First-principles data

Calculations on rock-salt VN in Fm-3m with LAK yield a volume of 8.9 Å³/atom. In experiments on it, the volume is 8.77 Å³/atom (diffraction).

Calculations on GeZrCSn in P3m1 with PET-OMat-S (machine-learned potential) yield a volume of 20.2 Å³/atom.

With DFT (r2SCAN), we obtain for forsterite (dimagnesium silicate) a volume of 10.3 Å³/atom. When Mg2SiO4 (Pnma) is measured, the volume is 10.31 Å³/atom (77 K, diffraction).

Calculations on LaYIn₂O₆ in P3m1 (external pressure of 9 GPa) with PET-OMat-S (machine-learned potential) yield a volume of 13.1 Å³/atom.